First-principles data

Calculations on HgAgNaSiSeTe3 [P1] with HSE06 yield a volume per atom of 31.5 Å3/atom. With HSE06, we obtain for Ca5Pd [P-62m] a volume per atom of 34.9 Å3/atom. Calculations on ZnMoS4 [P2/c] with OFR2 yield a volume per atom of 20.4 Å3/atom. With PBEsol, we obtain for chalcopyrite AgAlS2 [I-42d] (-1.2% biaxial strain in the (001) plane) a volume per atom of 20.5 Å3/atom. When unstrained AgAlS2 (I-42d) is measured, the volume is 20.80 Å³/atom (diffraction). Calculations on MgScCu [P-62m] with vdW-DF3-opt1 yield a volume per atom of 18.0 Å3/atom. Calculations on Ir2TiHfY [F222] with HISS yield a volume per atom of 20.3 Å3/atom. With MS-B86bl, we obtain for WC-type tantalum(III) nitride a volume per atom of 10.8 Å3/atom. As measured, it has a volume of 10.78 Å³/atom (diffraction). Calculations on ordered InSe0.5S0.5 [Pmn21] with r2SCAN yield a volume per atom of 26.4 Å3/atom. With PBEsol, we obtain for Al5Ti [C2/m] a volume per atom of 16.1 Å3/atom. Calculations on TaScLu5O12 [P1] with HSE06 yield a volume per atom of 12.6 Å3/atom. With rev-vdW-DF2, we obtain for GaBP2 [R3m] (uniaxially strained by +1.5% along [1-100]) a volume per atom of 16.1 Å3/atom. With r2SCAN, we obtain for In2AlRbI6 [R3] a volume per atom of 44.7 Å3/atom. With r2SCAN, we obtain for Cs3SO4H [P-43m] a volume per atom of 23.8 Å3/atom. Calculations on ZrHf2SeS5 [Cm] with mBEEF yield a volume per atom of 23.8 Å3/atom. With r2SCAN, we obtain for ordered MgS0.25Te0.75 [Amm2] a volume per atom of 30.7 Å3/atom. With MACE-MPA-0 (machine-learned potential), we obtain for ZrMoHfCN2 [Cmcm] (P = 16 GPa) a volume per atom of 11.0 Å3/atom. Calculations on MoWTaAs3 [R3] with r²SCAN+D3(BJ)-ATM yield a volume per atom of 16.4 Å3/atom. With HSE06, we obtain for ZrAg2F6 [P-31m] a volume per atom of 16.4 Å3/atom. With PET-OMat-S (machine-learned potential), we obtain for AlKSbH [R3m] ((0001) in-plane biaxial strain of -2%) a volume per atom of 25.9 Å3/atom. With PBEsol, we obtain for Sn3AgSr [I4mm] a volume per atom of 27.4 Å3/atom. Calculations on InTl3La6 [Pmm2] with PBEsol yield a volume per atom of 31.1 Å3/atom. With PBEsol, we obtain for B2 VRu [Pm-3m] a volume per atom of 13.1 Å3/atom. Measurements on VRu (Pm-3m) find a volume of 13.37 Å³/atom (diffraction). Calculations on AlGaCdSSe3 [P1] ((001) in-plane biaxial strain of -2%) with HSE12 yield a volume per atom of 24.9 Å3/atom. Calculations on Na3SbS2Se2 [Fmm2] with r2SCAN yield a volume per atom of 25.1 Å3/atom. With HSE06+D3, we obtain for ZrP2O6F2 [P-3m1] a volume per atom of 14.0 Å3/atom. With AM05, we obtain for MgZn3Se3Te [P3m1] a volume per atom of 25.6 Å3/atom. Calculations on cesium hexaiodotellurate(IV) (Cs2TeI6) [Fm-3m] with r2SCAN yield a volume per atom of 46.8 Å3/atom. With r2SCAN, we obtain for Sn2Zn2La3 [Immm] a volume per atom of 28.7 Å3/atom. With HSE06, we obtain for Cd5STeSe3 [P1] a volume per atom of 29.4 Å3/atom. With PBEsol, we obtain for SnGa4Sb2Te [I-42m] a volume per atom of 29.1 Å3/atom. With PET-MAD-S 1.6 (machine-learned potential), we obtain for ordered SrS0.25Se0.75 [Pmmm] a volume per atom of 30.0 Å3/atom. Calculations on copper indium selenide (CuInSe2) [P-4m2] with PET-OMAD-S+D3(BJ) (machine-learned potential) yield a volume per atom of 23.3 Å3/atom. Experiment gives CuInSe2 (I-42d) a volume of 24.24 Å³/atom (diffraction).